1. NaBa2O (sodium barium oxide) in Cmme: r2SCAN meta-GGA mean atomic volume 45.4 Å³/atom
2. Sr9Ni7O21 (strontium nickel oxide) in R-3c: r2SCAN+U ΔHf -2.07 eV atom⁻¹
3. CsBe4P3 (cesium beryllium phosphide) in P4/mmm: HSE06 hybrid DFT computed E_gap 1.41 eV
4. Ca4FeAl5Si6O24(OH)2 in Pm: r2SCAN+U maximum local magnetic moment 3.94 μ_B, magnetic polarization J 0.00 T, ferromagnetic stabilization energy relative to the lowest competing magnetic order -7 meV per magnetic atom
5. Li4YAs2 in R-3m: DFT (PBEsol) shear modulus G 46 GPa, Young's modulus 107 GPa
6. NbS2BrCl in P-1: HSE06 hybrid DFT computed direct gap Eg^dir 2.43 eV
7. rhombohedral Th2Fe7: r2SCAN meta-GGA mean atomic volume 16.0 Å³/atom [observed: Th2Fe7 (P63/mmc): volume = 16.08 Å³/atom (diffraction)]
8. Na2Y2O(BO3)2 in P21/c: HSE06 hybrid DFT computed E_gap 6.19 eV
9. Nb2Zn3Al intermetallic in P63/mmc, spin-orbit: if heavy: r2SCAN meta-GGA lowest principal value of ρe-ph at room temperature from r2SCAN with any correction for spin-orbit interaction 13.98 μΩ-cm, resistivity anisotropy ρ_max/ρ_min (r2SCAN, with any spin-orbit correction) 2.58, phonon contribution to the resistivity at 77 K from Ziman's formula with the r2SCAN functional and any spin-orbit coupling (SOC) correction 2.81 μΩ-cm, r2SCAN phonon-limited temperature coefficient of resistivity α at room temperature with any correction for spin-orbit coupling 0.380 % per K, τ_Drude (300 K, r2SCAN, SOC-corrected where applicable) 18.3 fs, Drude plasma frequency from r2SCAN, SOC-corrected where applicable 3.36 eV
10. Cr5Se6S2 in P-3m1, (01-11) surface: r2SCAN meta-GGA surface energy γ 0.59 J/m2
11. Sc2SbP in P63/mmc, (10-11) slab: r2SCAN meta-GGA surface energy γ 1.13 J/m2
12. Ti5Sn3O (titanium tin oxide) in P63/mcm: r2SCAN meta-GGA mean atomic volume 16.6 Å³/atom
13. cubic BAs, bands: hse06, direction: fastest, kelvin: 300, field: 100, length: 50: ensemble Monte Carlo (on r2SCAN's valleys corrected by HSE06) (remark: with couplings borrowed from higher states) maximum electron drift velocity 1.02 10⁷ cm/s, applied field needed to bring electrons to 90% of their highest drift velocity 33 kV/cm, relative decrease in electron velocity between the peak-velocity field and twice that field 4 %, drift velocity of electrons in an electric field of 100 kV/cm 1.01 10⁷ cm/s, average carrier energy for electrons under a 100 kV/cm applied field 0.313 eV, average electron transit velocity for the first 50 nm traveled in a 100 kV/cm field 1.43 10⁷ cm/s
14. Ag2CdSnTe3Se in Cm: r2SCAN+rVV10 bulk modulus 45 GPa
15. Ba2CaBi2 intermetallic in Pnma: r2SCAN meta-GGA ΔHf -1.07 eV atom⁻¹
16. Pd4S (palladium sulfide) in P-421c: r2SCAN meta-GGA ρ 10.20 g cm⁻³, decomposition energy ΔEd (compound minus competing phases) -2 meV per atom, atomisation energy per atom 4.09 eV atom⁻¹, Fermi-level density of states 0.49 per eV per atom [observed: density = 10.27 g/cm³ (single crystal, 298 K)]